| Compound | Space group | observed | Functional | Remark | ΔH_f [eV per atom] |
|---|---|---|---|---|---|
| Au2AsPSe8 | P1 | - | PET-OMat-S+D3(BJ) (machine-learned potential) | - | 0.06 |
| Pb4S3Se | R3m | - | DFT-PBEsol | - | -0.42 |
| CdN2Si | I-42d | - | DFT (LDA) | doubtful: it includes the strain energy of another functional's geometry | -1.06 |
| Ag2CdSnS4 | I-42m | Ag2CdSnS4 (phase not stated): formation enthalpy = -383.3 kJ/mol (298 K) | DFT-PBEsol | - | -0.35 |
| BeS | P42/mnm | BeS (F-43m): formation enthalpy = -233 kJ/mol (298 K, thermochemical tables) | DFT-PBEsol | - | -1.05 |
| O8Si3Ti | Pmmm | - | r2SCAN+rVV10 | - | -2.99 |
| La6Ga2NO | Fm-3m | - | DFT (LDA) | - | -1.25 |
| IrP2RhS2 | P21 | - | MACE-MPA-0 (machine-learned potential) | - | -0.73 |